Computed values

At the r2SCAN meta-GGA level, substitutional copper on the zinc site in ScAuZnIn (F-43m) (site fraction 1/8) shows an a-axis lattice constant of 6.653 Å, an average bond length at the dopant site (8 nearest neighbors) of 2.845 Å and a per-atom volume change ΔV/V0 of -0.606 %.

At the DFT (PBEsol) level, a neutral tellurium-on-niobium antisite defect (next to 3 Nb, 1 Se and 5 Te) in Nb4GaTe6Se2 (Imm2) (supercell size: 26 atoms) shows a mean density of states in a window of roughly ±0.4 eV centred on EF of 0.417 states/eV per atom.

At the vdW-DF-C09 level, Sc2Pt4AlGe (Amm2) shows a mean density of states in a window of roughly ±0.4 eV centred on EF of 0.320 states/eV per atom.

According to HSE06 hybrid DFT, Sc6AlN7(100) surface (C2/m) (9.8 Å thick layer) has a specific surface energy of 1.93 J m-2.

At the r2SCAN meta-GGA level, a neutral germanium-on-lead antisite defect in Li2PbGeS3Se (Cm) (32-atom host supercell, chemical potentials taken from the elemental phases) shows a formation energy E_f of 1.44 eV.

At the HSE06 hybrid DFT level, a neutral Sr-on-Na antisite in NaSr2RuO6 (P21/c) (40-atom cell) (remark: doubtful) shows a calculated maximum bandgap in the neighbourhood of the Fermi energy of 0.447 eV.

At the DFT (PBEsol) level, the (11-20) surface of NbCu2 (P6/mmm) (8.5 Å film) shows a mean density of states in a window of roughly ±0.2 eV centred on EF of 0.890 states/eV per atom.

According to r2SCAN meta-GGA, Fe8CoNi (P3m1) has a mean density of states in a window of roughly ±0.4 eV centred on EF of 0.941 states/eV per atom, a spin polarization near EF of -70.31 % and a largest single-site spin moment (m_max) of 2.645 Bohr magnetons.

According to MACE-MPA-0 (machine-learned potential), substitutional carbon on the boron site in Pd5Cu5B2 (F-43m) (site fraction 1/4) has a substitution energy of 2.27 eV.

According to PET-MAD-S 1.6 (machine-learned potential), the (100) surface of BaMg5Ga2 (Immm) (11.2 Å film) has a specific surface energy of 0.82 J m-2.

According to r2SCAN meta-GGA, substitutional zirconium on the bismuth site in Bi6TeO12 (R-3) (site fraction 1/12) has a substitution energy of -5.52 eV.

According to DFT (PBEsol), ordered GaP0.8As0.2 (I-4m2) (remark: doubtful) has an electron effective mass of 0.29 m_0.

According to DD-r²SCANH, a neutral indium-on-aluminum antisite defect in InAlSe3 (Cmc2_1) (supercell size: 30 atoms) has a calculated maximum bandgap in the neighbourhood of the Fermi energy of 2.342 eV and a calculated occupied-unoccupied gap of 2.342 eV.

According to r2SCAN meta-GGA, a neutral missing yttrium atom (7-fold site) in Y2MnS4 (Cmc2_1) (supercell size: 28 atoms) (remark: not the ground state) has a mean outward NN displacement Δr around the defect of 0.174 Å and a largest displacement magnitude among host-lattice atoms of 0.394 Å.

At the OFR2 level, a neutral Cu-on-Al antisite (8-fold site) in ScTiCu4Al2 (P4/mmm) (32-atom cell) shows a mean density of states in a window of roughly ±0.4 eV centred on EF of 0.372 states/eV per atom.

According to r²SCAN+D3(BJ)-ATM, Ag3AsS4(100) surface (Pmn2_1) (3.9 Å thick layer) has an ionisation energy of 5.63 eV.

According to AK13, substitutional copper on the gallium site in GaS (R-3m) (site fraction 1/14) has a calculated maximum bandgap in the neighbourhood of the Fermi energy of 2.064 eV and a calculated occupied-unoccupied gap of 0.749 eV. In the lab, GaS (3-layer polytype, R-3m) shows a band gap of 2.55 eV (film, room-temperature photoluminescence).

According to HSEsol, NbCoAl(010) surface (Pnma) (5.8 Å thick layer) has a workfunction of 4.71 eV.

At the r²SCAN+SOC level, CaIrGa3(100) surface (I4mm) (8.4 Å thick layer) shows a mean density of states in a window of roughly ±0.2 eV centred on EF of 0.488 states/eV per atom.

According to HISS, ordered In0.6Al0.4As0.2Sb0.8 (C2) has a calculated lowest direct band-gap energy E_dir of 1.328 eV.

At the r2SCAN meta-GGA level, Ti2RhC (R-3m) shows a mean density of states in a window of roughly ±0.2 eV centred on EF of 0.606 states/eV per atom and a mean Fermi speed of 3.416 10⁵ m/s.

At the r2SCAN meta-GGA level, ordered HgGe0.5Si0.5P2 (I-4) shows a hole effective mass mh* harmonically averaged over directions of 0.184 m_0, a VRH shear modulus G of 43.45 GPa, a modulus of elasticity (Hill average) of 110.4 GPa, a C11 of 121.0 GPa, a C12 of 57.92 GPa and a C13 of 62.52 GPa.

At the DFT-LDA level, the (100) surface of K2CdSnS4 (C2) (17.7 Å film) shows an ionisation energy of 5.70 eV.

According to HISS, substitutional nitrogen on the oxygen site (site 4 of 6) in In2CrMnO6 (P1) (site fraction 1/18) has a calculated maximum bandgap in the neighbourhood of the Fermi energy of 3.026 eV, a calculated occupied-unoccupied gap of 3.026 eV, a total magnetization of the cell of 20 Bohr magnetons and a largest single-site spin moment (m_max) of 3.515 Bohr magnetons.